Computed values

KScZr2O6 [P4/mmm]
functional: HSE
calculated band gap E_g: 3.02 eV

SnGe3O8 [C2/m]
functional: SevenNet-0 (machine-learned potential)
heat of formation: -1.64 eV atom⁻¹

LaNaO6Zr2 [P4/mmm], P = 12 GPa
functional: MACE-MPA-0 (machine-learned potential)
atomic volume: 13.5 Å3/atom

SSeW [P3m1], +1.6% (0001) biaxial strain
functional: PBE+D3(BJ)
average electron effective mass: 0.42 mₑ

BiMn2O6Sr [I4mm], spin-polarized, FM
functional: r²SCAN
N(E) within ~0.2 eV of E_F: 0.110 states/eV per atom
spin polarisation of the electronic states near the Fermi level: 100 %
maximum local spin moment: 2.921 Bohr magnetons

Si7C3Ge4 [Imm2], at 10 GPa
functional: DFT-LDA
N(E) within ~0.4 eV of E_F: 0.119 states/eV per atom

NbO4Y [P-4m2]
functional: GGA-PBE
calculated smallest valence-to-conduction band gap at the same k-point: 2.100 eV
experiment: NbO4Y (C2/c): optical gap = 4.1 eV (absorbance spectrum)

N2TaW [P3m1], +1.6% (0001) biaxial strain
functional: PET-OMAD-S (machine-learned potential)
atomic volume: 12.5 Å3/atom

VNbO4 [Cmmm], spins alternating (001) planes
functional: PBE+U
maximum local spin moment: 1.674 Bohr magnetons

GaScTe3 [P3m1], at the lattice parameters of ScInTe3
functional: r²SCAN+D3(BJ)
average nearest-neighbour interatomic distance: 2.777 angstrom
average distance from the Ga site to its 6 nearest neighbors: 2.935 angstrom

Ni2AgSn [Fm-3m], on the lattice of Ni2MnSn
functional: r²SCAN
N(E) within ~0.2 eV of E_F: 0.501 states/eV per atom
average Fermi velocity: 6.941 10⁵ m/s
maximum local spin moment: 0.000 Bohr magnetons

1T-S2Ta [P-3m1]
functional: vdW-DF-C09
atomic volume: 18.4 Å3/atom
experiment: S2Ta (Fmm2): volume = 35.06 Å³/atom (diffraction)

As3In6PSb2 [P3m1], -2.4% (0001) biaxial strain
functional: GGA-PBEsol
N(E) within ~0.4 eV of E_F: 0.458 states/eV per atom

ordered Zr0.8Ti0.2N [R-3m], +1% (0001) biaxial strain
functional: RPBE
N(E) within ~0.2 eV of E_F: 0.348 states/eV per atom

HgSe [P3221]
functional: GGA-PBE
remark: without LO-TO splitting
highest phonon wavenumber at q = 0 (without LO–TO splitting): 222 cm^-1
experiment: HgSe (F-43m): highest zone-centre phonon = 132 cm⁻¹ (far-infrared reflectivity)

SnSi7 [P-43m], -0.5% biaxial strain in the (001) plane
functional: AM05
lowest zone-center optical phonon frequency (negative if imaginary): 90.33 cm^-1

NaYAsBr [R3m]
functional: PET-OMAD-S (machine-learned potential)
remark: without LO-TO splitting
highest phonon wavenumber at q = 0 (without LO–TO splitting): 208 cm^-1

AsMn3Ni3P2 [P-6], -1.2% (0001) biaxial strain
functional: GGA-PBEsol
magnetic moment: 0.76 μB per atom

alpha-BeO4S, P = 8 GPa
functional: GGA-PBE
remark: without LO-TO splitting
highest phonon wavenumber at q = 0 (without LO–TO splitting): 1089 cm^-1

B2FeNi [Pmn2_1], strained +2.25% in shear between [001] and [010]
functional: GGA-PBE
energy difference ΔE with respect to the unstrained lattice: 1.602 meV per atom
shear stress: 2.892 GPa

Al2CaO6Sn [R32], P = 15 GPa
functional: CHGNet 0.3.0+D3(BJ) (machine-learned potential)
atomic volume: 9.4 Å3/atom

Sn2Si4C5Ge [Cm]
functional: PET-OMAD-S (machine-learned potential)
bulk elastic modulus: 151 GPa

hexagonal close-packed Al, strained +4.5% in shear between [1-100] and [11-20]
functional: GGA-PBEsol
remark: doubtful: the differences between the cells may be largely numerical noise or rounding
N(E) within ~0.2 eV of E_F: 0.417 states/eV per atom
average Fermi velocity: 14.71 10⁵ m/s

BiSb3Te6, nanosheet
functional: GGA-PBE
directional harmonic mean hole mass ⟨1/m_h*⟩⁻¹: 0.495 mₑ